Task: estimate the vdW-DF-C09 result for the (100) surface of Mg4LaIr2 (P42/mnm) (8.4 Å film).
Answer: calculated E_gap 0.00 eV

Q: What does hybrid DFT (HSE06) give for Mn2Co4AlSn (C2/m)?
A: The calculated E_gap is 0.00 eV.

Task: estimate the MS-PBEl result for the (110) surface of MgLaCuZn (F-43m) (9.7 Å film).
Answer: calculated E_gap 0.00 eV

Task: estimate the r²SCAN+SOC result for the (100) surface of Nb2CuSi2 (Immm) (12.8 Å film).
Answer: calculated E_gap 0.00 eV

Task: estimate the hybrid DFT (HSE06) result for Zr3RuRh2 (P-3m1).
Answer: calculated E_gap 0.00 eV

Q: What does r²SCAN0 give for Ga2Te5 (P-1)?
A: The calculated E_gap is 1.58 eV.
In the lab, Ga2Te5 (I4/m) shows a smallest direct gap of 1.36 eV (film, optical absorption corrected for scattering).

Task: estimate the HSEsol result for the (11-20) surface of Nb4InC2Se (P-6m2) (8.1 Å film).
Answer: calculated E_gap 0.00 eV

Task: estimate the hybrid DFT (HSE06) result for the (010) surface of ZrGe (Cmcm) (20.1 Å film).
Answer: calculated E_gap 0.00 eV
When bulk ZrGe (Pnma) is measured, the band gap is 0 eV (metallic, no gap).

Task: estimate the hybrid DFT (HSE06) result for a slab model of the (100) surface of FeRh2Ge (about 8 Å thick (on the ordered crystal's own axes), with Mn for the outermost Fe).
Answer: calculated E_gap 0.00 eV

Task: estimate the DFT (r2SCAN) result for Zr2Pt3Si4 (Cmce).
Answer: calculated E_gap 0.00 eV

Q: What does r²SCAN+SOC give for CuIn2PSe2 (I-4m2) (remark: doubtful: the gap is so narrow that the bands may be crossed or inverted)?
A: The calculated E_gap is 0.07 eV.

Task: estimate the HISS result for the (101) surface of BaYCo4P4 (P4/mmm) (14.1 Å film).
Answer: calculated E_gap 0.00 eV